Computed values

When nickel on the rhodium site in La7Rh3 (P6_3mc) (1 of 12 replaced) is calculated with r²SCAN, the lattice constant a is 10.12 Å, the lattice constant c is 6.610 Å, the mean distance from the doped site to its 9 nearest neighbours is 3.187 Å and the change in volume per atom is 0.034 %.
We ran r²SCAN on rhenium on the tantalum site in alpha-Ta2C (P-3m1) (1 of 18 replaced) and found that its lattice constant a is 3.103 Å, its lattice constant c is 4.915 Å, its mean distance from the doped site to its 3 nearest neighbours is 2.147 Å and its change in volume per atom is -0.986 %.
We ran HSE on wurtz-kesterite Li2ZnSnSe4 and found that its lattice constant a is 6.738 Å, its lattice constant b is 7.084 Å and its lattice constant c is 10.75 Å. When it is measured, a = 6.685, b = 7.03 Å (single crystal, 296 K, single-crystal X-ray diffraction, on the paper's own axes).
When Sb substituting for S (site 2 of 3) in HfSnS3Te (P3m1) (1 in 12) is calculated with r2SCAN+D3(BJ), the lattice constant a is 3.750 Å, the lattice constant c is 12.71 Å, the mean distance from the doped site to its 3 nearest neighbours is 2.819 Å and the change in volume per atom is 2.979 %.
When Ga2SnTe (I-42d) is calculated with r²SCAN, the lattice constant a is 6.194 Å and the lattice constant c is 12.49 Å.
When Mg substituting for Au in TiAu2 (I4/mmm) (5.56% Mg) is calculated with GGA-PBEsol, the lattice constant a is 3.413 Å, the lattice constant c is 8.514 Å, the mean distance from the doped site to its 10 nearest neighbours is 2.822 Å and the change in volume per atom is 0.509 %.
We ran r²SCAN on Cl substituting for Se (6-fold site) in K2PbZrSe4 (P2/m) (1 in 16) and found that its lattice constant a is 7.463 Å, its lattice constant b is 4.167 Å, its lattice constant c is 7.849 Å, its mean distance from the doped site to its 6 nearest neighbours is 3.177 Å and its change in volume per atom is 0.324 %.
We ran r²SCAN on mercury on the indium site in MgPt2In (P4/mmm) (1 of 8 replaced) and found that its lattice constant a is 4.175 Å, its lattice constant c is 3.787 Å, its mean distance from the doped site to its 12 nearest neighbours is 2.870 Å and its change in volume per atom is -0.022 %.
We ran r²SCAN on ordered TaW4.5Mo0.5 (I4/mmm) and found that its lattice constant a is 4.505 Å and its lattice constant c is 19.12 Å.
We ran HSE on Zn substituting for Zr in monoclinic ZrO2 (P21/c) (1 in 8) and found that its lattice constant a is 5.165 Å, its lattice constant b is 5.165 Å, its lattice constant c is 5.352 Å, its mean distance from the doped site to its 7 nearest neighbours is 2.223 Å and its change in volume per atom is 0.265 %.
When I substituting for Te (next to 4 Hg) in CdHgSeTe (P-4m2) (1 in 8) is calculated with r²SCAN, the lattice constant a is 4.529 Å, the lattice constant c is 12.80 Å, the mean distance from the doped site to its 4 nearest neighbours is 3.147 Å and the change in volume per atom is 1.857 %.
We ran r²SCAN on NbPd (P4/mmm) and found that its lattice constant a is 2.799 Å, its lattice constant c is 4.111 Å, its density is 10.28 g/cm³, its mean distance to the nearest neighbour is 2.799 Å and its shortest distance between two atoms is 2.799 Å.
We ran r²SCAN on ordered NbAs0.5P0.5 (Cm) and found that its lattice constant a is 12.11 Å, its lattice constant b is 3.401 Å, its lattice constant c is 10.17 Å and its β of the conventional cell is 106.3 °.
We ran r²SCAN on In5Ga2As3Sb4 (Cm) and found that its lattice constant a is 7.652 Å, its lattice constant b is 4.414 Å and its lattice constant c is 25.47 Å.
When a film, in (110) orientation, of TmTl (approximately 11 Å thick) is calculated with GGA-PBEsol, the lattice constant a is 3.765 Å, the lattice constant b is 5.324 Å, the mean distance to the nearest neighbour is 3.244 Å and the height between the outermost atoms is 8.066 Å.
When lead on the thallium site in ScTlGeBr6 (P312) (1 of 6 replaced) is calculated with r²SCAN, the lattice constant a is 7.113 Å, the lattice constant c is 6.982 Å, the mean distance from the doped site to its 6 nearest neighbours is 3.107 Å and the change in volume per atom is -1.696 %.
We ran r²SCAN on niobium on the scandium site (8-fold site) in Sc5Si3 (P6_3/mcm) (1 of 30 replaced) and found that its lattice constant a is 7.879 Å, its lattice constant c is 5.801 Å, its mean distance from the doped site to its 8 nearest neighbours is 2.781 Å and its change in volume per atom is -0.767 %.
When Y substituting for Zr in Pb2ZrTiO6 (Cm) (1 in 4) is calculated with r²SCAN, the lattice constant a is 6.080 Å, the lattice constant b is 5.874 Å, the lattice constant c is 7.932 Å, the mean distance from the doped site to its 6 nearest neighbours is 2.224 Å and the change in volume per atom is 2.534 %.
When carbon on the phosphorus site in Al2PBi (I-42d) (1 of 8 replaced) is calculated with r²SCAN, the lattice constant a is 5.882 Å, the lattice constant c is 11.44 Å, the mean distance from the doped site to its 4 nearest neighbours is 1.997 Å and the change in volume per atom is -3.328 %.
We ran GGA-PBEsol on aluminum on the cobalt site (next to 4 Si) in Y2Co4Si3P (P4mm) (1 of 16 replaced) and found that its lattice constant a is 3.826 Å, its lattice constant c is 9.641 Å, its mean distance from the doped site to its 4 nearest neighbours is 2.392 Å and its change in volume per atom is 1.125 %.
When MgAg2Cu (I-4m2) is calculated with r²SCAN, the lattice constant a is 3.959 Å, the lattice constant c is 8.149 Å, the density is 7.894 g/cm³, the mean distance to the nearest neighbour is 2.800 Å and the shortest distance between two atoms is 2.800 Å.
We ran r²SCAN on Ru5Ir (P-62m) and found that its lattice constant a is 4.693 Å and its lattice constant c is 4.278 Å.
When In10Sn4Bi (I4/m) is calculated with GGA-PBEsol, the lattice constant a is 11.16 Å and the lattice constant c is 7.359 Å.
When B substituting for P in Nb4CoP (P4/mcc) (1 in 4) is calculated with r²SCAN, the lattice constant a is 6.089 Å, the lattice constant c is 4.964 Å, the mean distance from the doped site to its 10 nearest neighbours is 2.532 Å and the change in volume per atom is -1.566 %.